First-principles data

r²SCAN gives Pd5Co2Mg4Sb4 [P-42m] a largest atom-resolved magnetic moment of 1.75 Bohr magnetons, a magnetization of 0.00 T, a magnitude of the spin polarisation of the Fermi-level density of states of 0.00 % and an E(lowest non-FM order) − E(FM) of -6 meV per magnetic atom.

r2SCAN+U gives Mn2MoO6 [P-1] a largest atom-resolved magnetic moment of 3.27 Bohr magnetons, a magnetization of 0.00 T and an E(lowest non-FM order) − E(FM) of -51 meV per magnetic atom.

r²SCAN predicts that Co2KS2 [I4/mmm] (remark: the magnetic order is undecided) has a largest atom-resolved magnetic moment of 2.21 Bohr magnetons, a magnetization of 0.63 T, a magnitude of the spin polarisation of the Fermi-level density of states of 99 % and an E(lowest non-FM order) − E(FM) of -1 meV per magnetic atom.

r²SCAN predicts that Ag3Ni2O6 [P63/mcm] has a largest atom-resolved magnetic moment of 0.11 Bohr magnetons, a magnetization of 0.09 T, a magnitude of the spin polarisation of the Fermi-level density of states of 96 % and an E(lowest non-FM order) − E(FM) of 18 meV per magnetic atom.

r²SCAN predicts that Cu3IrMn4 [P4mm] has a largest atom-resolved magnetic moment of 3.90 Bohr magnetons, a magnetization of 0.00 T, a magnitude of the spin polarisation of the Fermi-level density of states of 0.00 % and an E(lowest non-FM order) − E(FM) of -176 meV per magnetic atom.

r²SCAN gives IrAu3OF4 [P-1] (remark: the magnetic order is undecided) a largest atom-resolved magnetic moment of 0.88 Bohr magnetons, a magnetization of 0.15 T, a magnitude of the spin polarisation of the Fermi-level density of states of 78 % and an E(lowest non-FM order) − E(FM) of 2 meV per magnetic atom.

r²SCAN predicts that ScB [R-3m] has a largest atom-resolved magnetic moment of 0.32 Bohr magnetons, a magnetization of 0.00 T, a magnitude of the spin polarisation of the Fermi-level density of states of 0.00 % and an E(lowest non-FM order) − E(FM) of -12 meV per magnetic atom.

r2SCAN+rVV10 predicts that Mn2Y2Te5 [C2/m] has a largest atom-resolved magnetic moment of 4.29 Bohr magnetons, a magnetization of 0.00 T and an E(lowest non-FM order) − E(FM) of -136 meV per magnetic atom.

Experimentally, Cu2O(SO4) (monoclinic dolerophanite, C2/m) has an ordered moment of 0.86 μB (for Cu, 1.5 K, neutron powder diffraction). Experimentally, CuS0.5O2.5 (alloy, C2/m) has a saturation moment per atom of 0.0575 μB (along b, 1.5 K, neutron diffraction). r2SCAN+U predicts that Cu2O(SO4) [I41/amd] has a largest atom-resolved magnetic moment of 0.71 Bohr magnetons, a magnetization of 0.00 T and an E(lowest non-FM order) − E(FM) of -8 meV per magnetic atom.

r2SCAN+U predicts that PbNi2HfO6 [R3] has a largest atom-resolved magnetic moment of 1.68 Bohr magnetons, a magnetization of 0.00 T and an E(lowest non-FM order) − E(FM) of -26 meV per magnetic atom.

r2SCAN+U predicts that CaY2Ti2O7 [Cm] has a largest atom-resolved magnetic moment of 0.66 Bohr magnetons, a magnetization of 0.08 T and an E(lowest non-FM order) − E(FM) of -6 meV per magnetic atom.

r²SCAN predicts that Ir2MoO6 [P42/mnm] has a largest atom-resolved magnetic moment of 0.68 Bohr magnetons, a magnetization of 0.00 T, a magnitude of the spin polarisation of the Fermi-level density of states of 0.00 % and an E(lowest non-FM order) − E(FM) of -8 meV per magnetic atom.

r2SCAN+U predicts that NaBaCr2F9 [P21/c] (remark: the magnetic order is undecided) has a largest atom-resolved magnetic moment of 2.37 Bohr magnetons, a magnetization of 0.00 T and an E(lowest non-FM order) − E(FM) of -1 meV per magnetic atom.

r2SCAN+U gives Mn3Na3Si2O10 [Pm] a largest atom-resolved magnetic moment of 3.20 Bohr magnetons, a magnetization of 0.20 T and an E(lowest non-FM order) − E(FM) of -144 meV per magnetic atom.

r2SCAN+rVV10 gives RuMn3TiP4 [P2_1/m] a largest atom-resolved magnetic moment of 3.30 Bohr magnetons, a magnetization of 0.00 T, a magnitude of the spin polarisation of the Fermi-level density of states of 0.00 % and an E(lowest non-FM order) − E(FM) of -61 meV per magnetic atom.

r²SCAN gives RePaN3 [Pnma] a largest atom-resolved magnetic moment of 0.51 Bohr magnetons, a magnetization of 0.00 T, a magnitude of the spin polarisation of the Fermi-level density of states of 0.00 % and an E(lowest non-FM order) − E(FM) of -30.5 meV per magnetic atom.

r²SCAN gives Y7B [Pmmn] (remark: the magnetic order is undecided) a largest atom-resolved magnetic moment of 0.41 Bohr magnetons, a magnetization of 0.19 T, a magnitude of the spin polarisation of the Fermi-level density of states of 3 % and an E(lowest non-FM order) − E(FM) of 0.0 meV per magnetic atom.

r2SCAN+U gives Ti3Al2O5 [P-1] (remark: the magnetic order is undecided) a largest atom-resolved magnetic moment of 1.05 Bohr magnetons.

r2SCAN+rVV10 predicts that NiTiB6N6F6 [P312] (remark: the magnetic order is undecided) has a largest atom-resolved magnetic moment of 1.72 Bohr magnetons and a magnetization of 0.12 T.

r²SCAN predicts that Y2Fe2C2H [Pmmm] has a largest atom-resolved magnetic moment of 1.98 Bohr magnetons, a magnetization of 0.00 T, a magnitude of the spin polarisation of the Fermi-level density of states of 0.00 % and an E(lowest non-FM order) − E(FM) of -170.6 meV per magnetic atom.

GGA-PBEsol gives Fe4WNb [P6_3mc] a largest atom-resolved magnetic moment of 0.98 Bohr magnetons, a magnetization of 0.23 T and a magnitude of the spin polarisation of the Fermi-level density of states of 44 %.

r²SCAN predicts that BaTa5Ni3 [C2/m] has a largest atom-resolved magnetic moment of 0.05 Bohr magnetons, a magnetization of 0.00 T and a magnitude of the spin polarisation of the Fermi-level density of states of 1 %.

r2SCAN+U+rVV10 gives RuCrSbO7 [P1] (remark: the magnetic order is undecided) a largest atom-resolved magnetic moment of 2.41 Bohr magnetons and a magnetization of 0.00 T.

r2SCAN+rVV10 gives RhOSe [F-43m] a largest atom-resolved magnetic moment of 0.22 Bohr magnetons, a magnetization of 0.00 T and a magnitude of the spin polarisation of the Fermi-level density of states of 0.00 %.

r²SCAN predicts that VHfCuO5 [P-1] has a largest atom-resolved magnetic moment of 0.58 Bohr magnetons and a magnetization of 0.00 T.

r2SCAN+rVV10 predicts that Ni2CoP [P4_2/n] (remark: the magnetic order is undecided) has a largest atom-resolved magnetic moment of 1.70 Bohr magnetons, a magnetization of 0.00 T, a magnitude of the spin polarisation of the Fermi-level density of states of 0.00 % and an E(lowest non-FM order) − E(FM) of -3 meV per magnetic atom.

r2SCAN+U predicts that Cu2Cd3O5 [P21/c] has a largest atom-resolved magnetic moment of 0.65 Bohr magnetons, a magnetization of 0.00 T, a magnitude of the spin polarisation of the Fermi-level density of states of 0.00 % and an E(lowest non-FM order) − E(FM) of -31 meV per magnetic atom.

GGA-PBEsol predicts that Ni4Co3B3 [P6_3mc] has a largest atom-resolved magnetic moment of 1.03 Bohr magnetons, a magnetization of 0.41 T, a magnitude of the spin polarisation of the Fermi-level density of states of 17 % and an E(lowest non-FM order) − E(FM) of 15 meV per magnetic atom.

r²SCAN predicts that CoGe2S4 [C2] has a largest atom-resolved magnetic moment of 2.25 Bohr magnetons, a magnetization of 0.00 T and an E(lowest non-FM order) − E(FM) of -24 meV per magnetic atom.

r²SCAN predicts that PdIrMn2 [I4/mmm] has a largest atom-resolved magnetic moment of 3.89 Bohr magnetons, a magnetization of 0.00 T, a magnitude of the spin polarisation of the Fermi-level density of states of 0.00 % and an E(lowest non-FM order) − E(FM) of -251 meV per magnetic atom.

r2SCAN+rVV10 predicts that Cr2Se3S [Pm] has a largest atom-resolved magnetic moment of 2.53 Bohr magnetons, a magnetization of 0.45 T, a magnitude of the spin polarisation of the Fermi-level density of states of 51 % and an E(lowest non-FM order) − E(FM) of 9 meV per magnetic atom.

In the lab, Fe3O4 (Fd-3m) shows an ordered moment of 4 μB (powder, for Fe, 298 K, A (tetrahedral) site, room temperature uncertain). In the lab, Fe3O4 (spinel, Fd-3m) shows a saturation magnetisation of 0.6 T (298 K). r2SCAN+U predicts that Fe3O4 [Pmma] (remark: the magnetic order is undecided) has a largest atom-resolved magnetic moment of 3.91 Bohr magnetons, a magnetization of 0.60 T and an E(lowest non-FM order) − E(FM) of -157.5 meV per magnetic atom.